First-principles data

With r2SCAN, we obtain for CrSi2-type HfSn2 (wavelength: 633, thickness: 10) a smallest principal plasma frequency ħω_p of 4.40 eV, a reflectivity R(λ = 633 nm) of 59 %, a LSPR quality factor −ε′/ε″ (λ = 633 nm) of 0.01, a CIELAB lightness of 80, an a* of 1 and a b* component in CIE L*a*b* color space of 0.00.
With HSE06, we obtain for Cs2RbYF6 (Fm-3m) an ε_∞ of 2.04, a frequency of the softest optical mode at the Brillouin-zone center of -71 cm⁻¹ and a highest zone-centre phonon wavenumber with the longitudinal-optical (LO) correction of 482 cm⁻¹.
Calculations on Ba3Si4 (Immm) with r²SCAN+rVV10 yield a calculated bandgap energy of 0.00 eV.
With r2SCAN, we obtain for RbBrO3 (R3m) a ρ_calc of 3.94 g/cm³, a formation energy with respect to competing phases of 134 meV per atom and a cohesive energy of 2.80 eV atom⁻¹.
Calculations on Sr2SeS (R-3m) with HSE06 yield an E_f of -2.29 eV atom⁻¹.
With r²SCAN+rVV10, we obtain for Hg2Ta2O7 (Fd-3m) a net magnetization of 0.00 Bohr magnetons per atom.
Calculations on Nd14Ti15O39S12 (C2) with r2SCAN yield a ρ_calc of 5.12 g/cm³ and a formation energy with respect to competing phases of 25 meV per atom.
With r2SCAN, we obtain for Li2TlAs (R3m) a ρ_calc of 6.04 g/cm³ and a cohesive energy of 2.51 eV atom⁻¹.
With r2SCAN, we obtain for BeV2O6 (C2) a r2SCAN high-frequency relative permittivity of 4.52.
With r2SCAN, we obtain for NaCdF3 (R3c) a mean atomic volume of 14.2 Å3/atom.
Calculations on CaTiN2 (Pmmn) with r2SCAN yield an E_f of -1.64 eV atom⁻¹.
With PBEsol, from the Fermi surface, we obtain for Cs2Pd3Bi3 (P-6m2) a direction-averaged plasma frequency of 2.42 eV.
Calculations on PdP4S5 (Cm) with r²SCAN+rVV10 yield a mean atomic volume of 23.7 Å3/atom.
With PBEsol+DMFT at 600 K with a fixed double counting, we obtain for L12 FeNi3 (double counting: fixed, kelvin: 600) a proportion of states on the magnetic ions at the poorer edge of the DMFT band gap, defined as 0 if the gap is absent or set by a broad band of 0.0 %.
In experiments on PbS (Fm-3m), the hole mass is 0.1 m_e (halite, density-of-states). With r2SCAN, we obtain for galena (lead sulfide) a hole effective mass in the heaviest direction of 0.17 m_e, a separation ΔE between the top valence band and the next lower band at the hole band edge of 1.83 eV, a minimum interband spacing to the next-higher band over near-edge electron states of 1.49 eV, a minimum VB1–VB2 splitting over states near the VBM of 1.74 eV, a magnitude of the exchange splitting of the conduction band edge of 0.00 eV and an energy separation between the VBM and the opposite-spin valence band edge of 0.00 eV.
Calculations on Nb2Pd3S8 (Pbam) with r²SCAN with independent particles and HSE06's gap yield a theoretical maximum solar cell efficiency for a film 100 nm thick of 24.8 %.
With self-consistent phonons (a learned potential corrected by r²SCAN, on DFT's structure as the potential relaxed it when warm), we obtain for Ta3Ir3ZnSb2 (Imm2) (temperature: 300) a static ω_min in the supercell (SCPH, r2SCAN-corrected ML potential, T = 300 K) of 27 cm⁻¹, a SCPH static frequency of the lowest cell-doubling phonon at room temperature with an r2SCAN-corrected MLIP of 54 cm⁻¹, a static frequency of the lowest-lying zone-centre optic mode at room temperature by SCPH with an interatomic potential corrected to the r2SCAN level of 98 cm⁻¹, a SCPH anharmonicity parameter σ at room temperature with an interatomic potential corrected to the r2SCAN level of 0.13, a V(300 K) from SCPH with an ML potential corrected to r²SCAN of 19.29 Å3/atom and a vibrational free energy F_vib at room temperature (SCPH, r²SCAN-corrected ML potential) of -25.2 meV per atom.
In experiments on BaSeO3 (P21/m), the formation enthalpy is -1041 kJ/mol. With r2SCAN, we obtain for BaSeO3 (barium selenite) (Pnma) (no spin) an E_f of -2.04 eV atom⁻¹.
With r2SCAN, we obtain for La2PSe (R-3m) a resistivity ρ at 300 K of 21.3 μΩ cm.
With r²SCAN+rVV10, we obtain for NaSr3N (P63/mmc) an E_f of -0.43 eV atom⁻¹.
With r2SCAN, we obtain for Rb3Au4 (Ia-3d) a calculated bandgap energy of 0.00 eV.
With r2SCAN, we obtain for Ba2NiH6 (C2/m) a mean atomic volume of 14.8 Å3/atom.
With r2SCAN, we obtain for Pt2NiGe (I4/mcm) a mean atomic volume of 13.9 Å3/atom.
Measurements on SrO (Fm-3m) find a smallest direct gap of 5.79 eV (NaCl structure, 2 K, at X). Calculations on rock-salt SrO (Fm-3m) with r2SCAN yield a calculated direct band gap of 3.88 eV.
Calculations on BaGa2Te4 (I422) with r²SCAN+rVV10 yield a net magnetization of 0.00 Bohr magnetons per atom.
Calculations on AuZnGa (F-43m) with r2SCAN yield an optical transmission window width above the lowest-energy plasmon of 0.00 eV, a width of the photon-energy interval showing hyperbolic behaviour of 0.00 eV, a chroma C* of 19, a CIELAB lightness of 89, an a* of 0.00 and a b* component in CIE L*a*b* color space of 19.
With r²SCAN, from the Fermi surface, we obtain for BiW2O6 (P4/mmm) a direction-averaged plasma frequency of 4.39 eV.
Calculations on Na3YF6 (sodium hexafluoroyttrate) (R3) with r²SCAN, of the electrons alone, at long wavelengths yield an index of refraction of 1.383 and an optical birefringence of 0.006.
Measurements on Li2CN2 (I4/mmm) find a volume of 11.78 Å³/atom (diffraction). Calculations on Li2CN2 (I4/mmm) with rev-vdW-DF2 yield a mean atomic volume of 11.7 Å3/atom.
With r²SCAN+rVV10, we obtain for CaMg5Sb2As2 (P-3m1) a conduction-band density of states effective mass of 1.57 m_e, a minimum directional electron effective mass of 0.27 m_e, a heaviest principal electron mass of 1.56 m_e, a CB to CB+1 separation ΔE at the CBM k-point of 0.37 eV, a DOS effective mass m_d* for holes of 2.43 m_e and an effective hole mass m_h* along the direction of smallest mass of 0.84 m_e.
With a learned potential, harmonic, on a structure that the potential relaxed and DFT didn't, we obtain for RbBiF6 (rubidium hexafluorobismuthate) (Pmn21) a lowest Γ-point optical phonon frequency from a machine-learned potential (negative if imaginary) of -8 cm⁻¹, an ω_max(Γ) (MLIP, no LO-TO splitting) of 612 cm⁻¹, a phonon ω_min over cell-doubling q (ML potential, < 0 if imaginary) of -28 cm⁻¹, a most negative phonon frequency (MLIP, 0 if no imaginary modes) of -28 cm⁻¹ and a highest phonon frequency from a machine-learned interatomic potential of 633 cm⁻¹.
In the lab, K2Cd2O3 (P21/c) shows a volume of 18.24 Å³/atom (diffraction). With HSE06, we obtain for K2Cd2O3 (P21/c) a mean atomic volume of 18.4 Å3/atom.